Formula	Symmetry	Case	experiment	Theory	Remark	Result
GdCuSb2	P4/nmm	biaxially strained by -1.5% in the (100) plane, cell otherwise fixed	-	PBE	-	density of electronic states g(E) within roughly 0.2 eV on either side of the Fermi level 0.358 states/eV per atom; electron spin polarization in an energy window around EF -14.17 %; largest atomic spin magnetic moment 6.744 μ_B; energy relative to the unstrained structure 5.397 meV per atom; half-trace of the in-plane stress tensor (compression negative) -2.402 GPa
PtAu	P4/mmm	-	-	EAM (force field)	doubtful: it relaxed to a cell whose proportions differ from the given one's by over 8%	Hill-averaged shear modulus GH 37.14 GPa; Hill-averaged Young's modulus 105.4 GPa; stiffness matrix element C11 252.9 GPa; stiffness matrix element C12 175.1 GPa; stiffness matrix element C13 211.8 GPa; stiffness matrix element C33 267.5 GPa
TaPt2Te6	C2/m	-	-	PBEsol	-	formation enthalpy -0.27 eV per atom
BaSrW2O8	I-4	ε_biax = +0.75% in the (001) plane	-	PET-OMat-S (machine-learned potential)	-	average volume per atom 16.7 Å3/atom
Ga4PAs2Sb	Pmm2	-	-	PBEsol	doubtful: the gap is so narrow that the bands may be inverted	average electron effective mass 0.03 m0
titanium orthosilicate	Cmmm	-	-	PBE	-	bulk modulus B 235 GPa
Zn6SeTe5	P3m1	+2% uniaxial strain along [1-100], other dimensions held	-	r2SCAN	-	average electron effective mass 0.16 m0
cubic tungstia	-	ε_biax = -1% in the (001) plane	-	PBE	without LO-TO splitting	highest phonon wavenumber at q = 0 (without LO–TO splitting) 602 cm⁻¹
Sb2SiO5	Cmc21	-	-	PBEsol	doubtful: it includes the strain energy of another functional's geometry	formation enthalpy -1.86 eV per atom
In3Se2S	Cm	-	-	SevenNet-0+D3(BJ) (machine-learned potential)	-	average volume per atom 28.5 Å3/atom
InVSe4	P3m1	nonmagnetic calculation	-	PBE+D3(BJ)	-	ΔE with respect to the FM-initialized state 40.13 meV per V atom
FeSi	P63/mmc	started as wurtzite	FeSi (cubic, P213): band gap 0.06 eV (single crystal, electrical resistivity)	r2SCAN	-	calculated band-gap energy 0.00 eV
ScGa2BAs4	Pm	-	-	PBE	-	average volume per atom 22.3 Å3/atom
CoPtNi6	P4/mmm	-	-	PET-OMat-S (machine-learned potential)	-	average volume per atom 11.5 Å3/atom
ordered Ge0.5Si0.5O2	Cm	ordered, space group Cm, 75% unlike pairs	-	PBEsol+D3	-	calculated band-gap energy 4.16 eV
NaH6SeO6F	R3	fixed NaH6TeO6F cell	-	LDA	-	calculated band-gap energy 2.79 eV
Sc6CdB2Sb	P4/mmm	-	-	PBEsol	-	average volume per atom 19.6 Å3/atom
HfTi2Mo3N6	P3m1	-	-	r2SCAN	-	average volume per atom 10.1 Å3/atom
rutile rhodium(IV) oxide	-	-	-	PBE	-	density of electronic states g(E) within roughly 0.2 eV on either side of the Fermi level 0.600 states/eV per atom
BaCaTi2O6	P4/mmm	ε_biax = +3% in the (001) plane	-	PBEsol	-	strain perpendicular to the (001) plane -1.666 %
HfSSe	P3m1	under uniaxial strain of +1.5% in the [0001] direction	-	PBE+D3(BJ)	-	lattice constant a 3.653 Å; c 6.014 Å; volumetric mass density 6.918 g/cc; average nearest-neighbor distance 2.580 Å; distance from hafnium to the closest atom in its first coordination shell 2.535 Å; maximum first-shell Hf–neighbour separation r_max 2.670 Å
MgPbO2	P4mm	-	-	rev-vdW-DF2	-	calculated band-gap energy 1.63 eV
orthorhombic iron monoselenide	Cmme	ε_biax = -0.75% in the (001) plane	-	rVV10	-	density of electronic states g(E) within roughly 0.4 eV on either side of the Fermi level 0.663 states/eV per atom; largest atomic spin magnetic moment 1.773 μ_B; energy relative to the unstrained structure 0.527 meV per atom; half-trace of the in-plane stress tensor (compression negative) -0.494 GPa
lead nickel tungstate	Fm-3m	under uniaxial strain of +2% in the [001] direction	-	r2SCAN	doubtful	direction-averaged hole mass mh (harmonic mean) 0.700 m0